Simulation summary

formula	symmetry	system	functional	remark	K0 [GPa]	expt.
CrSi₂	P4/mmm	-	MACE-MPA-0 (machine-learned potential)	not the ground state	123	CrSi2 (P6222): bulk modulus = 172 GPa (single crystal)
Ir2Cu	P2/m	-	MACE-MPA-0 (machine-learned potential)	-	276	-
Gd6Cu2ZnAg3	I4mm	-	GGA-PBEsol	-	68	-
RhSeBr	P3m1	constrained to the RhTeBr lattice	BEEF-vdW	-	13	-
FeNb₂Ta₃	Cmmm	in the ferromagnetic phase	GGA-PBEsol	-	207	-
CuCo₃Ti₂	R-3m	-	PET-OMat-S (machine-learned potential)	-	172	-
Ni₂Fe₇	P-31m	-	MACE-MPA-0 (machine-learned potential)	-	131	-
Ta₂HfSiC₄	P3m1	-	PET-OMAD-S (machine-learned potential)	-	191	-
Al₄CuNi	C2/m	-	MACE-MPA-0 (machine-learned potential)	-	114	-
Ce2S2Cl5	Cmmm	-	SevenNet-0 (machine-learned potential)	-	23	-
TiNbN	P4/nmm	-	MACE-MPA-0 (machine-learned potential)	-	203	-
SnGa₂Cu₂	P-3m1	-	HSE12	-	73	-
GaB₂P₃	Imm2	-	GGA-PBEsol	-	133	-
CdIn₆Ba₂	P-3m1	-	GGA-PBEsol	-	40	-
YAgS2	C2/m	-	PET-OMAD-S (machine-learned potential)	-	54	-
In5N3As2	R3m	-	PET-OMat-S (machine-learned potential)	-	73	-